DFT results

When Sn3N4 [I-43d] is calculated with DFT-r2SCAN (remark: doubtful: it includes the strain energy of another functional's geometry), the energy difference ΔE with respect to the P31c phase is 15.20 meV/atom.
When wurtzite GaSb [P6₃mc] is calculated with DFT-PBE, the polycrystalline shear modulus in the Voigt-Reuss-Hill approximation is 27.96 GPa, the Young's modulus (Voigt–Reuss–Hill average) is 69.46 GPa, the elastic tensor component C11 is 85.20 GPa, the elastic tensor component C12 is 28.28 GPa, the elastic tensor component C13 is 19.42 GPa and the elastic tensor component C33 is 99.47 GPa. Experimentally, GaSb (zincblende, F-43m) has a shear modulus of 35.4 GPa (isotropic polycrystal average) and a Young's modulus of 88 GPa (isotropic polycrystal average).
When SC16 GaAs is calculated with r2SCAN+D3(BJ), the volume is 20.8 Å³/atom. As measured, GaAs (F-43m) has a volume of 22.59 Å³/atom (diffraction).
When an ultrathin sheet of ZnGeBr₆ (on the lattice of CdGeBr6) is calculated with DFT-r2SCAN, the ⟨d_NN⟩ is 2.534 Å, the height difference Δz between the highest and lowest atoms is 2.883 Å and the mean bond length between the Zn site and its 6 nearest neighbours is 2.655 Å.
When K₂GeF₆ [P-3m1] (+1% uniaxial strain along [0001], other dimensions held) is calculated with HSE06@PBE, the theoretical E_g (direct) is 8.457 eV.
When CsCuCl₂ [Cmcm] is calculated with DFT-PBE, the volume is 28.5 Å³/atom.
When Mn₂Co₃Ni₃ [Pmm2] is calculated with DFT-r2SCAN (remark: doubtful: it relaxed to a cell whose proportions differ from the given one's by over 8%), the net spin moment is 1.83 Bohr magnetons per atom.
When Ba2SnTiO6 [Amm2] (+1% uniaxial strain along [001]) is calculated with DFT-PBEsol, the E(ε) − E(0) is 0.790 meV/atom and the longitudinal stress in uniaxial tension (+) or compression (−) is 1.890 GPa.
We ran CHGNet 0.3.0 (machine-learned potential) on Zr₃WGe₃Si₅ [P2] (+4.5% shear strain between [010] and [100]) and found that its E(ε) − E(0) is -7.265 meV/atom and its shear stress component is 0.056 GPa.
We ran DFT-PBE on NbMo [Cmmm] (+2.25% shear strain between [010] and [100]) and found that its theoretical VBM–CBM gap is 0.00 eV.
When Al4P3As [Amm2] is calculated with DFT (LDA) (remark: without LO-TO splitting), the highest Γ-point phonon frequency is 431 cm^-1.
We ran rev-vdW-DF2 on S [P3₂21] and found that its theoretical VBM–CBM gap is 1.81 eV. In the lab, S (orthorhombic, Fddd) shows a band gap of 2.6 eV.
We ran SevenNet-0 (machine-learned potential) on CaCuP [P63/mmc] (+1% biaxial strain in the (0001) plane, other dimensions held) and found that its E(ε) − E(0) is 2.497 meV/atom and its direction-averaged in-plane stress σ_ip (positive for tension) is 2.108 GPa.
When WSSe [R3m] (at 3 GPa) is calculated with vdW-DF-cx, the volume is 17.9 Å³/atom.
When WTeO₆ [P4mm] is calculated with HSE06@PBE, the theoretical VBM–CBM gap is 2.44 eV.
We ran DFT-r2SCAN on ordered Mg₀.₅Zn₀.₅O [R-3m] and found that its direction-averaged optical dielectric constant is 3.716.
When IrCo₄Al₇ [Pmmm] is calculated with DFT-PBE, the a-axis length is 4.169 Å, the lattice parameter b is 5.289 Å, the cell parameter along the c axis is 8.130 Å, the volumetric mass density is 5.715 g/cm3, the ⟨d_NN⟩ is 2.427 Å and the minimum distance from Co to its nearest neighbors is 2.401 Å.
We ran DFT-PBEsol on BaSr₂Ti₃O₉ [P-3m1] (+2.25% biaxial strain in the (0001) plane, other dimensions held) and found that its lowest zone-centre optic mode frequency (negative when imaginary) is -201.8 cm^-1, its direction-averaged optical dielectric constant is 6.601 and its isotropically averaged refractive index n(λ → ∞) is 2.569.
We ran DFT-PBEsol on AuAlTe₂ [P3m1] (-1.2% biaxial strain in the (0001) plane) and found that its volume is 29.8 Å³/atom.
When TiV₂NbO₈ [Pmmm] (at 5 GPa) is calculated with AM05+U, the N(E) within ~0.4 eV of E_F is 0.203 states/eV per atom, the spin polarization near the Fermi level is 74.89 % and the maximum site-projected spin moment is 1.387 Bohr magnetons.
When MnFeNi₆ [P4/mmm] (+3.6% uniaxial strain along [001], other dimensions held) is calculated with DFT-PBE, the ⟨d_NN⟩ is 2.501 Å, the minimum distance from Fe to its nearest neighbors is 2.513 Å and the maximum first-shell bond length around iron is 2.549 Å.
When SnGeSc₄Te₈ [C222] (+3% biaxial strain in the (001) plane) is calculated with PET-OMAD-S (machine-learned potential), the volume is 30.0 Å³/atom.
When CrVPt₂Cd₂ [R3m] is calculated with PET-OMat-S (machine-learned potential) (remark: not the ground state), the polycrystalline shear modulus in the Voigt-Reuss-Hill approximation is 12.31 GPa, the Young's modulus (Voigt–Reuss–Hill average) is 35.52 GPa, the elastic tensor component C11 is 118.3 GPa, the elastic tensor component C12 is 85.18 GPa, the elastic tensor component C13 is 100.7 GPa and the elastic tensor component C33 is 143.4 GPa.
We ran DFT-PBEsol on Sc2O3 [R-3c] and found that its volume is 11.6 Å³/atom. When Sc2O3 (Ia-3) is measured, the volume is 11.92 Å³/atom (diffraction).
We ran DFT-r2SCAN on LaYPt₄Si₄ [Cmmm] and found that its volume is 18.2 Å³/atom.
When MgBiVO₅ [P2₁/c] (+0.8% biaxial strain in the (001) plane) is calculated with DFT-PBEsol (remark: doubtful), the directionally averaged hole effective mass (harmonic mean) is 2.913 m_0.
We ran DFT-PBEsol on polydymite (Ni₃S₄) (+3% uniaxial strain along [111]) and found that its N(E) within ~0.4 eV of E_F is 0.612 states/eV per atom, its E(ε) − E(0) is 5.218 meV/atom and its longitudinal stress in uniaxial tension (+) or compression (−) is 3.708 GPa.
When ordered CdSe₀.₂₅Te₀.₇₅ [R3m] (at 4 GPa) is calculated with RPBE, the theoretical E_g (direct) is 0.574 eV.
When W3MoSe8 [P-6m2] (+3% uniaxial strain along [11-20], other dimensions held) is calculated with GFN1-xTB (tight binding), the directionally averaged hole effective mass (harmonic mean) is 0.743 m_0, the E(ε) − E(0) is 8.243 meV/atom and the longitudinal stress in uniaxial tension (+) or compression (−) is 4.436 GPa.
When L12 PdFe₃ (spins ferromagnetic) is calculated with r2SCAN+rVV10, the net spin moment is 2.30 Bohr magnetons per atom.
When In₂GaAs₃ [Imm2] is calculated with PBE+D3, the theoretical VBM–CBM gap is 0.00 eV.
We ran DFT-PBEsol on Pb₃Zr₂TiO₉ [Pm] (+0.8% biaxial strain in the (010) plane) and found that its theoretical E_g (direct) is 2.822 eV.